{"formula": "Ge4Si", "sg": "C2/m", "case": "(100) surface, 5.8 Å film, hydrogen-capped", "xc": "WC", "electron affinity (EA) [eV]": 3.28}
{"formula": "alpha-quartz silica(0001) slab", "case": "thickness t = 9.1 Å", "observed": "SiO2 (phase not stated): electron affinity 0.9 eV", "xc": "r2SCAN", "electron affinity (EA) [eV]": 4.52}
{"formula": "hawleyite (cadmium sulfide)", "case": "(110) facet, thickness t = 12.6 Å", "observed": "CdS (P63mc): electron affinity 4.5 eV (n-type)", "xc": "vdW-DF-cx", "electron affinity (EA) [eV]": 4.68}
{"formula": "InGaS2", "sg": "P-3m1", "case": "sheet, 2 layers", "xc": "PBE+D3", "electron affinity (EA) [eV]": 4.49}
{"formula": "Pb4 S2 Se1 Te1(11-20) slab", "sg": "R3m, no. 160", "case": "thickness t = 6.6 Å", "xc": "r2SCAN", "electron affinity (EA) [eV]": 3.88}
{"formula": "lithium bismuthide (Li3Bi)", "sg": "P6_3/mmc, no. 194", "case": "(0001) facet, thickness t = 4.2 Å", "xc": "PBE+D3(BJ)", "electron affinity (EA) [eV]": 2.02}
{"formula": "α-germanium monosulfide", "case": "atomically thin sheet, 3 monolayers", "observed": "GeS (Pnma): electron affinity 4.11 eV (photoemission ionisation energy minus band gap)", "xc": "r2SCAN+rVV10", "electron affinity (EA) [eV]": 3.55}
{"formula": "Be3 S1 Se2 Te1 Zn1(010) slab", "sg": "Cm, no. 8", "case": "thickness t = 15.2 Å", "xc": "LDA", "electron affinity (EA) [eV]": 4.21}
{"formula": "gallium nitride (GaN)", "case": "slab cut parallel to the (110) plane, thickness: approx. 8 Å", "xc": "LDA", "electron affinity (EA) [eV]": 4.42}
{"formula": "alumina (Al2O3)", "sg": "R3m, no. 160", "case": "(11-20) facet, thickness t = 10.6 Å", "observed": "Al2O3 (phase not stated): electron affinity 1.35 eV", "xc": "PBE", "electron affinity (EA) [eV]": 3.40}
{"formula": "In1 N3 Sc1 Y1", "case": "slab cut parallel to the (110) plane, about 10 Å thick, with lanthanum in place of the outermost yttrium", "xc": "LAK", "electron affinity (EA) [eV]": 2.21}
{"formula": "1T-HfS2", "sg": "P-3m1", "case": "sheet, 1 layer", "xc": "rev-vdW-DF2", "electron affinity (EA) [eV]": 5.27}
{"formula": "BN", "sg": "P-6m2", "case": "sheet, 4 layers", "observed": "BN (cubic, F-43m): electron affinity -0.3 eV", "xc": "PBE0", "remark": "doubtful", "electron affinity (EA) [eV]": 0.63}
{"formula": "Hf1 O4 Sn1(100) slab", "sg": "Cmmm, no. 65", "case": "thickness t = 13.4 Å", "xc": "PBEsol", "electron affinity (EA) [eV]": 5.93}
{"formula": "Pb1 S1 Se1 Sn1(11-20) slab", "sg": "R3m, no. 160", "case": "thickness t = 8.4 Å", "xc": "TPSS", "electron affinity (EA) [eV]": 3.42}
{"formula": "CdCl2", "sg": "R-3m", "case": "sheet, 3 layers", "xc": "HSE06+D3(BJ)", "electron affinity (EA) [eV]": 3.82}
{"formula": "Al1 Ga4 P5(100) slab", "sg": "Imm2, no. 44", "case": "thickness t = 7.8 Å", "xc": "PBEsol", "electron affinity (EA) [eV]": 4.22}
{"formula": "Hg2 S1 Se1(010) slab", "sg": "Cm, no. 8", "case": "thickness t = 10.6 Å", "xc": "PBEsol", "electron affinity (EA) [eV]": 4.77}
{"formula": "Cd1 Mo1 O6 Te1", "sg": "P-42_1m, no. 113", "case": "atomically thin sheet, 2 monolayers", "xc": "PBE+D3(BJ)", "electron affinity (EA) [eV]": 4.93}
{"formula": "LiI", "sg": "Fm-3m", "case": "(001) surface, 5.9 Å film", "observed": "LiI (Fm-3m): electron affinity 1.4 eV", "xc": "RPBE", "electron affinity (EA) [eV]": 1.29}
{"formula": "Cd1 Cs2 F4(001) slab", "sg": "I4/mmm, no. 139", "case": "thickness t = 7.4 Å", "xc": "PBE", "electron affinity (EA) [eV]": 1.43}
{"formula": "argutite (germanium dioxide)", "case": "(101) facet, thickness t = 4.8 Å", "xc": "LDA", "electron affinity (EA) [eV]": 5.67}
{"formula": "In2AlSb3", "sg": "I-4m2", "case": "(100) surface, 4.5 Å film", "xc": "rSCAN", "electron affinity (EA) [eV]": 3.80}
{"formula": "Al3 In1 P4(11-20) slab", "sg": "P3m1, no. 156", "case": "thickness t = 9.9 Å", "xc": "PBE", "electron affinity (EA) [eV]": 3.91}
{"formula": "Cd2 S2 Se1 Zn1(100) slab", "sg": "I-4m2, no. 119", "case": "thickness t = 8.1 Å", "xc": "PBE+D3", "electron affinity (EA) [eV]": 4.11}
{"formula": "Al2 As4 In3 Sb1(11-20) slab", "sg": "R3m, no. 160", "case": "thickness t = 8.6 Å", "xc": "PBE", "electron affinity (EA) [eV]": 3.92}
{"formula": "AlOCl", "sg": "Pmmn", "case": "sheet, 1 layer", "xc": "LDA", "electron affinity (EA) [eV]": 2.15}
{"formula": "GeS2", "sg": "P42/nmc", "case": "sheet, 4 layers", "xc": "PBEsol+D3", "electron affinity (EA) [eV]": 4.55}
{"formula": "Ga1 In1 Te2", "sg": "P6_3mc, no. 186", "case": "atomically thin sheet, 2 monolayers", "xc": "r2SCAN+D3(BJ)", "remark": "doubtful", "electron affinity (EA) [eV]": 3.92}
{"formula": "Al2CTe", "sg": "R3m", "case": "(11-20) surface, 5.4 Å film", "xc": "PBEsol", "electron affinity (EA) [eV]": 4.26}
{"formula": "WZ aluminum arsenide(10-10) slab", "case": "thickness t = 10.4 Å", "observed": "AlAs (F-43m): electron affinity 3.5 eV (approximate value)", "xc": "PBE", "electron affinity (EA) [eV]": 3.77}
{"formula": "AgCu3O2", "sg": "Cmce", "case": "(110) surface, 8.8 Å film", "xc": "PBEsol", "remark": "doubtful: the cells may differ in a second way, such as a distortion that only some of them made, so their differences needn't come from the stated change", "electron affinity (EA) [eV]": 4.77}